Calculations on BaAlGeH (P3m1, trigonal) (+0.8% uniaxial strain along [0001]) with PBE0@PBE (remark: doubtful: the step to a band edge, which was taken from another method's bands, may not hold here) yield a calculated band-gap energy of 1.7 eV.

Calculations on gray tin (elemental tin) (+2.25% biaxial strain in the (110) plane) with DFT (r2SCAN) yield a mean atomic volume of 37 Å^3/atom. In experiments on unstrained Sn (Fd-3m), the volume is 34.19 Å³/atom (diffraction).

Calculations on zinc-blende GaAs (F-43m) (-1% uniaxial strain along [110]) with PBEsol on HSE06 bands + spin-orbit coupling yield an isotropically averaged electron mobility μe at room temperature of 9045 cm2/V·s, a μn (∥ stress, 300 K) of 9049 cm2/V·s, a μn (⊥ stress, avg., 300 K) of 9043 cm2/V·s, a hole mobility at room temperature averaged over x, y and z of 583.5 cm2/V·s, a μp (∥ stress, 300 K) of 1060 cm2/V·s and an average μh normal to the stress axis at room temperature of 345.5 cm2/V·s. Measurements on unstrained GaAs (ZnS type, F-43m) find an electron mobility of 8500 cm²/(V s). Measurements on unstrained GaAs (zincblende, F-43m) find a hole mobility of 400 cm²/(V s) (300 K, pure).

Calculations on B2 PdCu (Pm-3m) (+2% uniaxial strain along [110]) with MACE-MPA-0 (machine-learned potential) yield a mean atomic volume of 14 Å^3/atom. As measured, unstrained PdCu (Pm-3m) has a volume of 13.34 Å³/atom (diffraction).

Calculations on dhcp lanthanum metal (P63/mmc, hexagonal) with LDA+SOC yield a D(E) averaged from about 0.2 eV below to about 0.2 eV above EF of 1.556 states/eV per atom.

With PET-OMAD-S (machine-learned potential), we obtain for cubic barium metastannate (at 5 GPa) (remark: without LO-TO splitting) an ω_max(Γ) of 653 cm⁻¹. Experiment gives BaSnO3 (cubic perovskite, Pm-3m) a highest zone-centre phonon of 723 cm⁻¹ (single crystal, LO3 mode, flux-grown, far-IR spectroscopy).

With DFT (r2SCAN), we obtain for C15 CaNi2 (Fd-3m) an electron-phonon coupling constant λ of 0.223 and an electron mean free path (EMFP) at room temperature of 6.175 nm.

Calculations on c-boron monoarsenide (+3% uniaxial strain along [111]) with PBE+D3(BJ) yield a mean atomic volume of 14 Å^3/atom. As measured, unstrained BAs (F-43m) has a volume of 13.63 Å³/atom (diffraction).

Calculations on CdO (Fm-3m) (+2.4% uniaxial strain along [111], other dimensions held) with DFT-PBE yield a D(E) averaged from about 0.2 eV below to about 0.2 eV above EF of 0.043 states/eV per atom.

With DFT (LDA), we obtain for rock-salt CsF (Fm-3m) a mean atomic volume of 25 Å^3/atom. In experiments on it, the volume is 27.11 Å³/atom (diffraction).

Calculations on B3N2As (I-4m2, tetragonal) with DFT-PBEsol yield a frequency of the lowest Γ-point optical mode (negative values denote imaginary frequencies) of 255.6 cm⁻¹, a κl,avg (300 K) of 118.0 W/m·K, a lattice thermal conductivity perpendicular to the c axis at room temperature of 145.6 W/m·K and a κl,avg (300 K, no isotope scattering) of 122.3 W/m·K.

Calculations on zinc blende gallium monophosphide (F-43m, cubic) (+1.5% biaxial strain in the (001) plane, other dimensions held) with DFT-PBEsol (remark: doubtful: the k-points may have missed a band edge, or a crossing of bands) yield an electron band mass of 0.33 m_e. Experimentally, GaP (F-43m) has an electron mass of 0.25 m_e (n-type, cyclotron mass, B along [100], pulsed-field cyclotron resonance).